{"formula": "Sc17TaMo2TcO36", "sg": "P1", "xc": "r²SCAN", "remark": "the magnetic order is undecided", "largest atomic moment [μB]": 1.73, "magnetisation [T]": 0.05, "lead of parallel spins over the best other order [meV per magnetic atom]": 0.0}
{"formula": "CaGd2O3", "sg": "I4/mmm, #139", "xc": "r²SCAN", "largest atomic moment [μB]": 6.96, "magnetisation [T]": 0.00, "size of the spin polarisation at Fermi level [%]": 0.00, "lead of parallel spins over the best other order [meV per magnetic atom]": -49}
{"formula": "V3(BO3)2", "sg": "Pnnm, #58", "xc": "HSE06", "largest atomic moment [μB]": 2.25, "magnetisation [T]": 0.00, "lead of parallel spins over the best other order [meV per magnetic atom]": -88}
{"formula": "Ac8Rh3Pd21", "sg": "P4/mmm, #123", "xc": "r²SCAN", "remark": "the magnetic order is undecided", "largest atomic moment [μB]": 0.50, "magnetisation [T]": 0.03, "size of the spin polarisation at Fermi level [%]": 40, "lead of parallel spins over the best other order [meV per magnetic atom]": 0.0}
{"formula": "Fe2Pd7", "sg": "Fmmm, #69", "xc": "r²SCAN", "largest atomic moment [μB]": 3.54, "magnetisation [T]": 0.81, "size of the spin polarisation at Fermi level [%]": 44, "lead of parallel spins over the best other order [meV per magnetic atom]": 56}
{"formula": "Mg13NbV6F40", "sg": "Pmmm, #47", "xc": "r2SCAN+U", "remark": "the magnetic order is undecided", "largest atomic moment [μB]": 2.28, "magnetisation [T]": 0.05, "lead of parallel spins over the best other order [meV per magnetic atom]": -25}
{"formula": "Ba7Sr16CdFe16N32", "sg": "P1, #1", "xc": "r²SCAN", "largest atomic moment [μB]": 1.81, "magnetisation [T]": 0.00}
{"formula": "CsCa3O", "sg": "Cmcm", "xc": "r²SCAN", "remark": "the magnetic order is undecided", "largest atomic moment [μB]": 0.07, "magnetisation [T]": 0.00, "size of the spin polarisation at Fermi level [%]": 0.00}
{"formula": "IrMo2O6", "sg": "P42/mnm", "xc": "r²SCAN", "largest atomic moment [μB]": 0.29, "magnetisation [T]": 0.12, "size of the spin polarisation at Fermi level [%]": 96, "lead of parallel spins over the best other order [meV per magnetic atom]": 6}
{"formula": "Ni14Pd2B", "sg": "I4/mmm, #139", "xc": "r²SCAN", "remark": "the magnetic order is undecided", "largest atomic moment [μB]": 0.84, "magnetisation [T]": 0.56, "size of the spin polarisation at Fermi level [%]": 76, "lead of parallel spins over the best other order [meV per magnetic atom]": 56}
{"formula": "Li2VF6", "sg": "R-3", "xc": "r2SCAN+rVV10", "remark": "the magnetic order is undecided", "largest atomic moment [μB]": 0.79, "magnetisation [T]": 0.13, "lead of parallel spins over the best other order [meV per magnetic atom]": 0.0}
{"formula": "Th2O2S", "sg": "I4/mmm, #139", "xc": "r²SCAN", "largest atomic moment [μB]": 0.10, "magnetisation [T]": 0.09, "size of the spin polarisation at Fermi level [%]": 7}
{"formula": "Cu21W11Se4S40", "sg": "C2, #5", "xc": "r²SCAN", "remark": "the magnetic order is undecided", "largest atomic moment [μB]": 0.06, "magnetisation [T]": 0.01, "size of the spin polarisation at Fermi level [%]": 35}
{"formula": "FeWO4", "sg": "Cmmm, #65", "xc": "r2SCAN+U", "largest atomic moment [μB]": 4.00, "magnetisation [T]": 0.00, "lead of parallel spins over the best other order [meV per magnetic atom]": -83, "expt.": "FeWO4 (P2/c): ordered moment = 4.75 μB (for Fe, 30 K, neutron powder diffraction)"}
{"formula": "BaV(PO4)2", "sg": "C2/m", "xc": "r2SCAN+U", "largest atomic moment [μB]": 0.80, "magnetisation [T]": 0.00, "lead of parallel spins over the best other order [meV per magnetic atom]": -3}
{"formula": "Sc2VO5", "sg": "Cmc21, #36", "xc": "r2SCAN+rVV10", "remark": "the magnetic order is undecided", "largest atomic moment [μB]": 0.75, "magnetisation [T]": 0.12, "lead of parallel spins over the best other order [meV per magnetic atom]": 1}
{"formula": "Ta5V16S40", "sg": "P2/m", "xc": "r²SCAN", "largest atomic moment [μB]": 1.72, "magnetisation [T]": 0.19, "size of the spin polarisation at Fermi level [%]": 100, "lead of parallel spins over the best other order [meV per magnetic atom]": -16}
{"formula": "La2Ir2O7", "sg": "Fd-3m", "xc": "r2SCANh", "remark": "the magnetic order is undecided", "largest atomic moment [μB]": 0.58, "magnetisation [T]": 0.00}
{"formula": "Sc3Zr6C8", "sg": "R-3", "xc": "r²SCAN", "remark": "the magnetic order is undecided", "largest atomic moment [μB]": 0.03, "magnetisation [T]": 0.05, "size of the spin polarisation at Fermi level [%]": 63}
{"formula": "Ni48Ag13Ge18", "sg": "P-3", "xc": "r²SCAN", "remark": "the magnetic order is undecided", "largest atomic moment [μB]": 0.07, "magnetisation [T]": 0.02, "size of the spin polarisation at Fermi level [%]": 27, "lead of parallel spins over the best other order [meV per magnetic atom]": 0.0}
{"formula": "Sc3Mn18Sn19", "sg": "P6/mmm, #191", "xc": "r²SCAN", "remark": "the magnetic order is undecided", "largest atomic moment [μB]": 3.95, "magnetisation [T]": 0.00, "size of the spin polarisation at Fermi level [%]": 0.00, "lead of parallel spins over the best other order [meV per magnetic atom]": -1}
{"formula": "Zr2MoAl3", "sg": "P63/mmc, #194", "xc": "r²SCAN", "largest atomic moment [μB]": 0.20, "magnetisation [T]": 0.09, "size of the spin polarisation at Fermi level [%]": 6, "lead of parallel spins over the best other order [meV per magnetic atom]": 14}
{"formula": "Ba38LaMoBi16O16", "sg": "I4/mmm, #139", "xc": "r2SCAN+rVV10", "largest atomic moment [μB]": 2.20, "magnetisation [T]": 0.00, "lead of parallel spins over the best other order [meV per magnetic atom]": -13}
{"formula": "GdAg24AlRh6F48", "sg": "P-1, #2", "xc": "r²SCAN", "remark": "the magnetic order is undecided", "largest atomic moment [μB]": 6.83, "magnetisation [T]": 0.07, "lead of parallel spins over the best other order [meV per magnetic atom]": 0.0}
{"formula": "FeCo47Si23B", "sg": "P1", "xc": "r²SCAN", "largest atomic moment [μB]": 2.75, "magnetisation [T]": 0.61, "size of the spin polarisation at Fermi level [%]": 32}
{"formula": "CuSi2O5", "sg": "P21/c, #14", "xc": "r2SCAN+U+rVV10", "largest atomic moment [μB]": 0.73, "magnetisation [T]": 0.00, "lead of parallel spins over the best other order [meV per magnetic atom]": -11}
{"formula": "AgIn2O4", "sg": "Fd-3m, #227", "xc": "r²SCAN", "largest atomic moment [μB]": 0.36, "magnetisation [T]": 0.12, "size of the spin polarisation at Fermi level [%]": 100, "lead of parallel spins over the best other order [meV per magnetic atom]": 43}
{"formula": "Mg5Mn2O8", "sg": "Immm, #71", "xc": "r2SCAN+U", "largest atomic moment [μB]": 4.20, "magnetisation [T]": 0.00, "lead of parallel spins over the best other order [meV per magnetic atom]": -8}
{"formula": "K8HO3", "sg": "R-3m, #166", "xc": "r2SCAN+rVV10", "largest atomic moment [μB]": 0.03, "magnetisation [T]": 0.02, "size of the spin polarisation at Fermi level [%]": 17}
{"formula": "1T-MnSe2", "xc": "r²SCAN", "remark": "the magnetic order is undecided", "largest atomic moment [μB]": 3.31, "magnetisation [T]": 0.53, "size of the spin polarisation at Fermi level [%]": 98, "lead of parallel spins over the best other order [meV per magnetic atom]": 4, "expt.": "MnSe2 (P-3m1): saturation moment per atom = 1.3 μB (monolayer, film, approximate, MBE-grown on GaSe-seeded GaAs); MnSe2 (cubic, Pa-3): ordered moment = 5 μB (for Mn, 4.2 K)"}
{"formula": "Ag8Ir8O27", "sg": "R3m, #160", "xc": "r²SCAN", "remark": "the magnetic order is undecided", "largest atomic moment [μB]": 0.15, "magnetisation [T]": 0.03, "size of the spin polarisation at Fermi level [%]": 23, "lead of parallel spins over the best other order [meV per magnetic atom]": 0.0}
{"formula": "Sc10Mg5B12F3", "sg": "P31m, #157", "xc": "r²SCAN", "remark": "the magnetic order is undecided", "largest atomic moment [μB]": 0.06, "magnetisation [T]": 0.01, "size of the spin polarisation at Fermi level [%]": 2}